Calculated properties

DFT (r2SCAN) predicts that AgCdAsO4 (Fdd2) has a volume of 14 Å³/atom.
r²SCAN+rVV10 gives NaCl-type tin monophosphide a volume of 21 Å³/atom.
DFT (LDA) predicts that Ca3Ru(CN)4 (P-1, No. 2) has a volume of 14 Å³/atom.
DFT (r2SCAN) predicts that LiZrIn2 (Fm-3m, No. 225) has a volume of 21 Å³/atom.
DFT (r2SCAN) gives Sr3In (Fm-3m, No. 225) a volume of 40 Å³/atom.
r²SCAN+rVV10 predicts that VO2F (Cc) has a volume of 12 Å³/atom.
r²SCAN+rVV10 predicts that AsTeI (C2/m, No. 12) has a volume of 32 Å³/atom.
r²SCAN+rVV10 predicts that K2PtTe2 (Immm, No. 71) has a volume of 32 Å³/atom.
DFT (r2SCAN) predicts that strontium hexafluorosilicate (SrSiF6) (R-3m, No. 166) has a volume of 12 Å³/atom.
r²SCAN+rVV10 predicts that potassium tribromide (KBr3) (Pbcn, No. 60) has a volume of 34 Å³/atom.
r²SCAN+rVV10 gives germanium diphosphide (GeP2) (Pmc21, No. 26) a volume of 22 Å³/atom.
DFT (r2SCAN) gives Sc2O (I41/amd, No. 141) a volume of 16 Å³/atom.
DFT (r2SCAN) gives SrMg2Ir2 (I4/mmm, No. 139) a volume of 21 Å³/atom.
r²SCAN+rVV10 predicts that Ba4Hg2Te3 (P-3m1, No. 164) has a volume of 40 Å³/atom.
r²SCAN+rVV10 predicts that NaIO3·H2O (P1) has a volume of 12 Å³/atom.
r²SCAN+rVV10 gives berlinite (aluminum phosphate) a volume of 13 Å³/atom. Measurements on it find a volume of 12.86 Å³/atom (diffraction).